Simulation summary

DFT (r2SCAN) predicts that Li2TiB4 (space group R-3m) has a formation energy of -0.61 eV/atom.
DFT (r2SCAN) predicts that the O$_{\mathrm{i}}$ defect in Pb1 Zr2 (space group Pnma) has a change of the cell's net moment with one O atom added of 1.18 μB.
r2SCAN+rVV10 gives the (100) surface of PtTlPb (space group P4/mbm) a work function of 3.78 eV.
DFT (r2SCAN) predicts that Cu5 S2 Te1 (space group Cmc2$_1$) has a formation energy of -0.17 eV/atom.
r2SCAN+rVV10 gives SrLa3Si4 (space group Imm2) a largest atomic moment of 0.16 μB, a magnetisation of 0.00 T, a size of the spin polarisation at Fermi level of 0.00 % and a lead of parallel spins over the best other order of -7 meV per magnetic atom.
DFT (r2SCAN) gives interstitial He in Sr2IrO3 (space group Immm) (remark: in a cell of 24 atoms) a binding energy of one added He atom of -1.14 eV and a volume that one added He atom takes up of 4.8 Å³.
DFT (r2SCAN) predicts that Al1 Be1 Cu1 Hg1 Te4 (space group I-4) has a shear modulus of 26 GPa and a Young's modulus of 67 GPa.
DFT (r2SCAN) gives BaCe2ZrN4 (space group Cmmm) a formation energy of -1.51 eV/atom.
DFT (r2SCAN) predicts that Ag2 Al6 Au2 Cu6 Ni3 (space group Cmmm) has a magnetic moment of 0.00 μB/atom.
r2SCAN+rVV10 gives ZrTiMoO7 (space group P21/c) a volume of 11.9 Å³/atom.
hybrid DFT (HSE06) predicts that Cd1 Ga1 Li1 O3 (space group R-3m) has a calculated least direct gap of 3.20 eV and a calculated band gap with spin-orbit coupling of 3.05 eV.
DFT (r2SCAN) gives BaBi$_4$Ti$_4$O$_{15}$ (barium bismuth titanate) (space group P1) a volume of 13.4 Å³/atom.
r2SCAN, quasi-harmonic to first order predicts that Al3TaN4 (space group P63/mmc) has a mean linear thermal expansion at 300 K by r2SCAN of 6.4 10⁻⁶/K, a mean linear thermal expansion from 300 to 1000 K by r2SCAN of 8.2 10⁻⁶/K, a mean Grüneisen parameter at 300 K by r2SCAN of 1.76, a thermal pressure coefficient at 300 K by r2SCAN of 5.53 MPa/K, a thermal expansion along a at 300 K by r2SCAN of 6.1 10⁻⁶/K and a thermal expansion along b at 300 K by r2SCAN of 6.1 10⁻⁶/K.
DFT (r2SCAN) gives the Hf4 O12 Sc1 Ta1 (010) surface (space group Cmm2) an adsorption energy of whole H2 in r2SCAN of -0.25 eV.
r2SCAN+rVV10 predicts that O3 Sb1 Tl1 (space group P-31c) has a volume of 17.2 Å³/atom. Experimentally, O3 Sb1 Tl1 (P6322) has a volume of 17.40 Å³/atom (diffraction).
r2SCAN+U predicts that the Ca10 O25 V6 (0001) surface (space group P-6) has a surface energy of 0.75 J/m2.